DFT results

crystal & symmetry & system & method & remark & result & observed \\
\hline
Ca$_5$N$_6$Si$_2$ & C2/c, No. 15 & - & the RPA on formation and cohesion (on r2SCAN's orbitals) & - & RPA atomization energy per atom 4.72 eV per atom; random-phase-approximation (RPA) formation energy -1.23 eV per atom & - \\
α-BLi$_3$O$_3$ & - & - & the RPA on formation and cohesion (on r2SCAN's orbitals) & - & RPA atomization energy per atom 4.93 eV per atom; random-phase-approximation (RPA) formation energy -2.467 eV per atom & - \\
DyO$_3$Rb$_3$ & C2/m, No. 12 & - & HSE06 & 4f levels left out & calculated E$_{gap}$ 3.46 eV & - \\
double perovskite Ba$_2$CoO$_6$Re & - & - & r2SCAN & - & ρ$_{calc}$ 7.79 g/cm3; energy of cohesion 5.68 eV per atom & - \\
CuPS (111) surface & Pnma, No. 62 & - & r2SCAN & - & specific surface energy 0.58 J/m2 & - \\
cubic CdF$_2$ (331) surface & - & - & r2SCAN & - & specific surface energy 0.61 J/m2 & - \\
BiCo$_2$O$_6$ (10$\bar{1}$1) surface & P$\bar{3}$1m, No. 162 & - & r2SCAN & - & electron work function 6.42 eV & - \\
GeSeTh & I4/mmm, No. 139 & - & r2SCAN & - & average volume per atom 24.2 A^3/atom & - \\
Pr5Sn3 & P63/mcm & no spin & r2SCAN & - & ρ$_{calc}$ 6.67 g/cm3; Fermi-level density of states 0.718 per eV per atom & - \\
Co3Zn2Ge2 & R-3m & (01-15) surface & r2SCAN & - & electron work function 4.38 eV & - \\
Ba$_3$Sn$_2$ & P4$_3$2$_1$2, No. 96 & - & r2SCAN & - & total magnetic moment per atom 0.00 μB/atom & - \\
I$_3$InSr & Cmcm, No. 63 & - & HSE06 & - & calculated direct band gap 3.72 eV; calculated band gap including spin-orbit coupling 3.37 eV & - \\
α-Hg3S2Cl2 & I213 & - & r2SCAN+rVV10 & - & formation energy per atom -0.56 eV per atom & - \\
CaO$_{12}$Si$_4$Sr$_3$ & C2, No. 5 & - & diffusion Monte Carlo on cohesion (with LDA's fixed nodes, against r2SCAN) & - & DMC correction to the cohesive energy 0.03 eV per atom & - \\
MgMoN$_2$ & P6$_3$/mmc, No. 194 & - & HSE06 & - & calculated direct band gap 2.38 eV & - \\
AgGaHg$_2$S$_4$ & I$\bar{4}$2m, No. 121 & - & r2SCAN & - & formation energy per atom -0.42 eV per atom & - \\
BN$_2$Na$_3$ & P2$_1$/c, No. 14 & - & diffusion Monte Carlo on cohesion (with LDA's fixed nodes, against r2SCAN) & - & DMC correction to the cohesive energy -0.01 eV per atom & - \\
Ge$_2$Mo$_2$O$_7$ & C2/m, No. 12 & - & r2SCAN+U & - & formation energy per atom -1.87 eV per atom & - \\
Ni$_4$O$_9$Ta$_2$ & Pbcn, No. 60 & - & r2SCAN & - & shear modulus of elasticity 78 GPa; Young's modulus E 206 GPa & - \\
BeTe$_4$Zn$_3$ & P$\bar{4}$3m, No. 215 & - & r2SCAN+rVV10 & - & shear modulus of elasticity 28 GPa; Young's modulus E 72 GPa & - \\
Cd$_2$OS & Pna2$_1$, No. 33 & light: lamp, lifetime: 1, gap: HSE06, bands: semilocal, shift: 0.43 & HSE06, with r2SCAN's spin-orbit correction and a shift set by hand & with an input set by hand & calculated bandgap of the PV cell absorber 2.06 eV & - \\
cubic antiperovskite AuORb$_3$ & - & - & r2SCAN & - & average volume per atom 33.4 A^3/atom & volume = 33.29 Å³/atom (diffraction) \\
B$_2$Co$_5$Mn$_2$Si & P4/mbm, No. 127 & - & r2SCAN & - & relative mass increase Δm/m$_0$ for the first S uptake step 7.1 % & - \\
InScTe$_3$ & Cmc2$_1$, No. 36 & - & r2SCANh & - & calculated E$_{gap}$ 1.38 eV & - \\